## As2OS2 (P-1)
DFT-HSE06 results
computed direct gap E<sub>g</sub>^dir: 2.13 eV

## rubidium pentasulfide (P2<sub>1</sub>2<sub>1</sub>2<sub>1</sub>)
r2SCAN+rVV10 results
computed direct gap E<sub>g</sub>^dir: 2.01 eV

## perovskite LuGaO<sub>3</sub> (Pnma)
DFT-HSE06 results
computed direct gap E<sub>g</sub>^dir: 5.72 eV
computed fundamental gap including spin–orbit effects: 5.69 eV
D<sub>calc</sub>: 9.08 g/cm^3
formation energy with respect to competing phases: 48 meV/atom
lab value: LuGaO3 (phase not stated): density 8.8 g/cm³

## Ti<sub>2</sub>Sn<sub>3</sub>O<sub>10</sub> (Cmm2)
DFT-r2SCAN results
computed direct gap E<sub>g</sub>^dir: 2.32 eV

## Li2TeO4 (P4122)
r2SCANh results
computed direct gap E<sub>g</sub>^dir: 4.32 eV
computed fundamental gap including spin–orbit effects: 4.33 eV
D<sub>calc</sub>: 4.55 g/cm^3
formation energy with respect to competing phases: -49 meV/atom
lab value: density 4.48 g/cm³ (tetragonal, distorted inverse spinel, measured density)

## Ca4Al2Si2O11 (C2)
DFT-HSE06 results
computed direct gap E<sub>g</sub>^dir: 6.61 eV

## KScH<sub>2</sub>As<sub>2</sub>O<sub>8</sub> (C2/c)
DFT-HSE06 results
computed direct gap E<sub>g</sub>^dir: 6.27 eV

## alpha-cuprous aluminum tetrachloride
DFT-HSE06 results
computed direct gap E<sub>g</sub>^dir: 4.63 eV
lab value: optical gap 4.3 eV (powder, diffuse reflectance edge)

## Ag<sub>2</sub>MgSnS<sub>4</sub> (P-42m)
DFT-HSE06 results
computed direct gap E<sub>g</sub>^dir: 1.60 eV
computed fundamental gap including spin–orbit effects: 1.58 eV

## ZrGe<sub>2</sub>O<sub>6</sub> (P4<sub>2</sub>/mnm)
DFT-HSE06 results
computed direct gap E<sub>g</sub>^dir: 4.45 eV

## AuAsS (P2<sub>1</sub>/m)
DFT-HSE06 results
computed direct gap E<sub>g</sub>^dir: 0.75 eV

## ordered BeSnAs<sub>0.5</sub>P<sub>1.5</sub> (C2)
DFT-HSE06 results
computed direct gap E<sub>g</sub>^dir: 1.58 eV

## HfGe<sub>2</sub>O<sub>6</sub> (C2/c)
DFT-HSE06 results
computed direct gap E<sub>g</sub>^dir: 6.00 eV

## ScInTe<sub>3</sub> (R3m)
r2SCAN+rVV10 results
computed direct gap E<sub>g</sub>^dir: 1.07 eV

## cesium fluorosulfite (Pnma)
DFT-HSE06 results
computed direct gap E<sub>g</sub>^dir: 6.52 eV
D<sub>calc</sub>: 3.06 g/cm^3
formation energy with respect to competing phases: 55 meV/atom

## wurtzite zinc oxide
DFT-HSE06 results
computed direct gap E<sub>g</sub>^dir: 2.51 eV
D<sub>calc</sub>: 5.66 g/cm^3
formation energy with respect to competing phases: -961 meV/atom
lab value: band gap 3.2 eV (300 K), density 5.606 g/cm³ (bulk)

## LiNb2O5 (P1)
DFT-HSE06 results
computed direct gap E<sub>g</sub>^dir: 1.78 eV

## In<sub>2</sub>Ti<sub>2</sub>O<sub>7</sub> (C2/m)
r2SCANh results
computed direct gap E<sub>g</sub>^dir: 4.70 eV
D<sub>calc</sub>: 4.86 g/cm^3
formation energy with respect to competing phases: 32 meV/atom

## Cu<sub>2</sub>CdSnTe<sub>2</sub>S<sub>2</sub> (C2)
DFT-HSE06 results
computed direct gap E<sub>g</sub>^dir: 0.91 eV

## Zn<sub>4</sub>Ge<sub>2</sub>O<sub>7</sub>(O<sub>3</sub>) (Imm2)
DFT-HSE06 results
computed direct gap E<sub>g</sub>^dir: 3.63 eV

## SrPbO2 (P21/m)
DFT-HSE06 results
computed direct gap E<sub>g</sub>^dir: 3.42 eV
computed fundamental gap including spin–orbit effects: 3.12 eV

## Y<sub>3</sub>InO<sub>6</sub> (Ia-3)
r2SCAN0 results
computed direct gap E<sub>g</sub>^dir: 5.17 eV
D<sub>calc</sub>: 5.55 g/cm^3
formation energy with respect to competing phases: 29 meV/atom
lab value: Y1.5In0.5O3 (alloy, Ia-3): band gap 4.7 eV (film, UV-vis transmission)

## Rb<sub>2</sub>LaCl<sub>5</sub> (Pnma)
DFT-HSE06 results
computed direct gap E<sub>g</sub>^dir: 6.42 eV

## Ag<sub>2</sub>CdSnSe<sub>2</sub>S<sub>2</sub> (C2)
DFT-r2SCAN results
computed direct gap E<sub>g</sub>^dir: 0.60 eV